First-principles data

C (space group No. 227), 3 GPa / r2SCAN / volume per atom 5.6 A^3/atom; vs lab value: C (Fd-3m) at ambient pressure: volume 5.67 Å³/atom (283 K, diffraction)
Au7 Cu3 (space group No. 5), (100)-plane biaxial strain: +3% / EAM (force field) / volume per atom 15.2 A^3/atom